First-principles data

formula, space group, system, theory, remark, result, expt.
Ti3Pd3SiGe2, P-62m, -, PET-MAD-S 1.6 (machine-learned potential), -, ΔEf -0.76 eV per atom, -
Na3Ba3AsSb2, -, "(10-10)-oriented film, about 7 Å thick (on the ordered crystal's own axes)", mBEEF, -, EA 2.47 eV, -
MgY2Se3, -, "(001)-oriented film, about 9 Å thick (on the ordered crystal's own axes), with Sc for the outermost Y", PBEsol+SOC, -, "near-Fermi-level density of states (DOS, window half-width ≈ 0.2 eV) 0.633 states/eV per atom", -
MnFe2PdNi2, -, "(110)-oriented film, about 7 Å thick (on the ordered crystal's own axes), with Pt for the outermost Mn", DFT (LDA), -, "near-Fermi-level density of states (DOS, window half-width ≈ 0.2 eV) 1.086 states/eV per atom; spin polarization ratio near the Fermi energy -54.91 %; largest local spin magnetic moment μ_spin 3.000 Bohr magnetons", -
Zr3N2(11-20) slab, R3m, 9.6 Å film, r2SCAN+SOC, -, computed energy gap 0.00 eV, -
BaSrRhGe, R3m, "(11-20) surface, 8.6 Å film", PET-MAD-S 1.6 (machine-learned potential), -, surface energy 0.62 J m⁻², -
K2H2Co3V2O10, C2/m, "N_O (site 4 of 4), 1 in 20", DFT-r2SCAN, -, "near-Fermi-level density of states (DOS, window half-width ≈ 0.4 eV) 0.131 states/eV per atom; spin polarization ratio near the Fermi energy -94.56 %; net spin magnetisation per cell 19 Bohr magnetons; largest local spin magnetic moment μ_spin 2.734 Bohr magnetons", -
Ba2In3Bi2, -, "(100) film, about 12 Å thick (on the ordered crystal's own axes)", DFT (LDA), -, E_vac − EF 3.48 eV, -
diplatinum silicide, P31m, "Sn_Pt (11-fold site), 1 in 18", rev-vdW-DF2, -, "near-Fermi-level density of states (DOS, window half-width ≈ 0.4 eV) 0.244 states/eV per atom", -
CsY2F7, Cmmm, "neutral F vacancy (site 1 of 3), 40-atom cell", N12, doubtful, net spin magnetisation per cell 0.000 Bohr magnetons; largest local spin magnetic moment μ_spin 0.000 Bohr magnetons, -
ZnBi2O6, P-31m, -, DFT-HSE06, -, computed energy gap 1.42 eV, "ZnBi2O6 (P42/mnm): band gap 1.7 eV (powder, optical band gap)"
MgYAuCu(110) slab, F-43m, 9.5 Å film, r2SCAN+D3(BJ), -, surface energy 1.36 J m⁻², -